Calculated properties

| Compound | Symmetry | System | Method | Remark | Result | expt. |
|---|---|---|---|---|---|---|
| ferroelectric Sn<sub>2</sub>P<sub>2</sub>S<sub>6</sub> | - | - | r2SCANh | - | formation enthalpy -0.4 eV per atom | - |
| AuTeI | P21/c | - | r2SCAN+D3 | - | average volume per atom 33 Å3/atom | volume = 32.36 Å³/atom (diffraction) |
| cubic BaZrO3 | Pm-3m | - | LAK | without LO-TO splitting | top zone-centre optical mode 479 1/cm | highest zone-centre phonon = 516 cm⁻¹ (cubic perovskite, single crystal, infrared reflectivity with Kramers-Kronig analysis) |
| SrFe2As2 | I4/mmm | - | r2SCANh | without LO-TO splitting | top zone-centre optical mode 253 1/cm | highest zone-centre phonon = 264 cm⁻¹ (tetragonal ThCr2Si2 type, 300 K, polarized Raman scattering) |
| Sm4GaSbS9 | Aea2 | - | HSEsol | 4f levels left out | calculated smallest direct gap 3.02 eV | optical gap = 2.23 eV (orthorhombic) |
| ThSi2-type USi<sub>2</sub> | - | - | DFT-LDA | in its own antiferromagnetic order | net magnetic moment μ 0.0 Bohr magnetons per atom | - |
| Sr<sub>3</sub>Cu<sub>2</sub>Sc<sub>2</sub>O<sub>5</sub>S<sub>2</sub> | I4/mmm | - | revPBE+D3 | - | length of lattice vector a 4.061 Å; length of lattice vector c 25.441 Å | a = 4.07, c = 26.02 Å (powder X-ray diffraction) |
| wurtzite-derived BeSiN<sub>2</sub> | - | - | r2SCAN meta-GGA | - | cohesive energy 5.90 eV per atom | - |
| scheelite-type CaMoO4 | I41/a | - | LAK | - | calculated smallest direct gap 3.85 eV | band gap = 3.87 eV (powder, optical band gap) |
| LiEuPSe<sub>4</sub> | Ama2 | - | revPBE | - | formation enthalpy -0.9 eV per atom | - |
| Li<sub>3</sub>Al<sub>2</sub> | R-3m | - | PET-OMat (a learned potential that was trained on PBE), at its own relaxed structure and not DFT's | - | formation enthalpy -0.2 eV per atom | - |
| rutile-type MnF<sub>2</sub> | - | - | PBE+U | - | compressional wave velocity v<sub>p</sub> 5.62 km s⁻¹; S-wave velocity V<sub>S</sub> 2.75 km s⁻¹; T<sub>D</sub> 372 K | longitudinal speed of sound = 5.738 km/s (rutile, 298 K, isotropic Hill average from single-crystal elastic constants, resonance), transverse speed of sound = 2.764 km/s (rutile, 293 K, Hill average of single-crystal constants, pulse ultrasonic), Debye temperature = 397.5 K (rutile, 298 K, from elastic constants, from Hill average sound velocities at room temperature, ultrasonic pulse) |
| B2 MgAg | - | - | r2SCAN+D4 | - | length of lattice vector a 3.292 Å | a = 3.31 Å (β, cP2) |
| TiAl3-type VPt<sub>3</sub> | - | - | OFR2 | - | average volume per atom 15 Å3/atom | volume = 14.58 Å³/atom (diffraction) |
| alpha-TeO<sub>2</sub> | - | - | r2SCAN+rVV10 | - | average volume per atom 15 Å3/atom | volume = 14.66 Å³/atom (diffraction) |
| β-NiGa | - | - | LAK | - | length of lattice vector a 2.923 Å | a = 2.879 Å (β, CsCl type) |
| rock-salt LaS | - | - | B3LYP | - | B<sub>0</sub> 78 GPa | bulk modulus = 89 GPa (powder, synchrotron X-ray diffraction in a diamond anvil cell) |
| Aurivillius-phase SrBi<sub>2</sub>Nb<sub>2</sub>O<sub>9</sub> | Cmc2<sub>1</sub> | - | rev-vdW-DF2 | - | average volume per atom 14 Å3/atom | volume = 13.53 Å³/atom (diffraction) |
| RbFeMo<sub>2</sub>O<sub>8</sub> | P-3m1 | - | HSE06+D3 | D3 may have made this false | formation enthalpy -1.9 eV per atom | - |
| K4Nb2S11 | Pca21 | on the r2SCAN+rVV10 structure | G0W0 from r2SCAN | - | calculated E<sub>g</sub> 2.9 eV | - |
| NaH3Se2O6 | P21/c | on the r2SCAN structure | DD-r2SCANH with spin-orbit coupling | - | calculated E<sub>g</sub> 7.7 eV | optical gap = 4.95 eV (α, single crystal, 293 K, optical absorption edge) |
| hcp Tc | P6<sub>3</sub>/mmc | - | rVV10 | - | length of lattice vector a 2.775 Å; length of lattice vector c 4.447 Å | a = 2.74, c = 4.398 Å (hcp, 298 K) |
| BaCuB<sub>2</sub>O<sub>5</sub> | C2 | - | GGA-PBEsol | in its own antiferromagnetic order | net magnetic moment μ 0.0 Bohr magnetons per atom | - |
| orthorhombic AgNbO<sub>3</sub> | Pbcm | - | RPBE | - | length of lattice vector a 5.786 Å; unit-cell parameter b 5.831 Å; length of lattice vector c 15.702 Å | a = 5.546, b = 5.603, c = 15.636 Å (292 K, diffraction, on the paper's own axes) |